| Formula | Symmetry | Functional | Remark | Formation energy [eV/atom] | observed |
|---|---|---|---|---|---|
| LiO8 | F222 | LDA | - | -0.6 | - |
| La3ScS4 | Cmmm | MS-B86bl | doubtful: it includes the strain energy of another functional's geometry | -2.0 | - |
| IrCuAl6 | P4/mmm | HSE06 | doubtful: it includes the strain energy of another functional's geometry | -0.3 | - |
| CoNi3Pt2 | P3m1 | PBEsol | - | 0.1 | - |
| TaW3Se7Te | P3m1 | rVV10 | - | -0.5 | - |
| K2PdF6 | P-3m1 | r2SCAN | - | -2.3 | formation enthalpy -2040 kJ/mol (at 298 K, by solution calorimetry) |
| PtRhCu6 | P4/mmm | PBEsol | - | 0.0 | - |
| Cs2MoO2S2 | C2/c | HSE06 | - | -1.6 | - |
| GeSnS3Se | Pm | LDA | - | -0.4 | - |
| Sr2Ir2GaSi | P4mm | r2SCAN | - | -0.7 | - |
| ScHfN2 | R-3m | vdW-DF-cx | doubtful: it includes the strain energy of another functional's geometry | -2.4 | - |
| Zr3IrRhNiAl3 | P-6 | PBEsol | - | -0.8 | - |